Computed values

## Sb2SSeTe [R3m], (0001)-plane biaxial strain: -0.75%
PBE0@PBE results
computed smallest valence-to-conduction band gap at the same k-point: 1.155 eV

## double perovskite ReBa2LiO6
PBEsol results
V/N: 13 Å³ per atom

## PtRu5 [Pmmn]
r²SCAN results
V/N: 14 Å³ per atom

## SnAu2Ag [F-43m]
PBEsol results
D_calc: 13.89 g/cm³
nearest-neighbor distance averaged over all atoms: 2.888 Å
unit cell dimension a: 6.671 Å
⟨dNN⟩ (Sn site, 8-fold coordination): 2.888 Å

## Sc2AlN3 [R3]
PBE results
elastic tensor component C13: 121.6 GPa
elastic tensor component C33: 127.6 GPa
elastic tensor component C44: 120.9 GPa
Poisson's ratio νH in the Hill approximation: 0.316
longitudinal wave velocity of the polycrystalline aggregate: 7.987 km/s
polycrystalline shear wave velocity: 4.145 km/s

## MoWS4, two-dimensional (2D) nanosheet, +2% in-plane uniaxial strain perpendicular to the shortest lattice vector
HSE06 results
computed band gap: 2.3 eV

## Mg2Si (magnesium silicide) [Fm-3m]
MACE-MPA-0 (machine-learned potential) results
longitudinal wave velocity of the polycrystalline aggregate: 6.834 km/s
polycrystalline shear wave velocity: 4.045 km/s
Debye temperature derived from elastic moduli: 481.5 K
expt.: Debye temperature 578 K (from elastic constants, from measured elastic constants)

## Al2NP [R3m], +1% [1-100] uniaxial strain, lateral dimensions fixed
r²SCAN results
computed band gap: 0.0 eV

## GeF2 (germanium difluoride) [Pnma], [010] axis strained uniaxially by +3%
GLLB-SC results
remark: doubtful
harmonic average of the effective mass of holes over crystal directions: 3.419 m_0

## Zn2PbPAs [P4mm]
PBE results
V/N: 24 Å³ per atom

## AlPtMo3Nb3 [Pmm2], [100] axis strained uniaxially by -3%
PW91 results
computed band gap: 0.0 eV

## Ni2PdIn3 [Cmmm], +3% biaxial strain in the (001) plane
PBEsol results
density of states within about 0.2 eV of the Fermi energy: 0.541 states/eV per atom
total energy per atom referenced to zero strain: 22.27 meV atom⁻¹
direction-averaged in-plane stress σip (positive for tension): 6.049 GPa

## HfSi2O6 [C222], +2% uniaxial strain along [010]
PBE results
remark: doubtful
harmonic average of the effective mass of holes over crystal directions: 2.023 m_0

## AgRbGeF6 [P3m1], +1.6% [0001] uniaxial strain, lateral dimensions fixed
LDA results
computed smallest valence-to-conduction band gap at the same k-point: 2.724 eV

## AlYP2 [P3m1], with the lattice vectors of InAlP2
PET-OMat-S (machine-learned potential) results
elastic tensor component C11: 93.21 GPa
elastic tensor component C12: 80.80 GPa
elastic tensor component C13: 80.58 GPa
elastic tensor component C33: 112.6 GPa
elastic tensor component C44: -25.44 GPa

## CrTiHf2N4 [P2/m]
PBE results
density of states within about 0.4 eV of the Fermi energy: 0.419 states/eV per atom
maximum local spin moment: 1.715 μ_B

## Cu2CaSrO4 [I4/mmm], (001)-plane biaxial strain: -0.5%
PW91 results
density of states within about 0.2 eV of the Fermi energy: 0.188 states/eV per atom
total energy per atom referenced to zero strain: 0.867 meV atom⁻¹
direction-averaged in-plane stress σip (positive for tension): -1.916 GPa

## YGa2BN4 [P3m1]
GW (G₀W₀@PBE) results
computed smallest valence-to-conduction band gap at the same k-point: 2.421 eV

## In3P2As [Pmm2], (001)-plane biaxial strain: +1%
r²SCAN results
V/N: 27 Å³ per atom

## AgRu [R-3m]
PBE results
mean magnitude of the group velocity on the Fermi surface: 3.986 10⁵ m/s
near-EF spin polarization: 13.43 %
maximum local spin moment: 0.814 μ_B

## MoWO4 [P2/c]
MACE-MPA-0 (machine-learned potential) results
remark: doubtful: it relaxed to a cell whose proportions differ from the given one's by over 8%
V/N: 12 Å³ per atom

## paraelectric LN
PBE0@PBE results
computed band gap: 5.2 eV
expt.: LiNbO3 (trigonal, R3c): band gap 4.2 eV (single crystal)

## Hg3K2Ge2Se8 [C2]
PBE+D3(BJ) results
effective mass of electrons: 0.28 m_0

## PtAs2 (platinum diarsenide) [C2/c]
LDA results
⟨dNN⟩ (Pt site, 4-fold coordination): 2.412 Å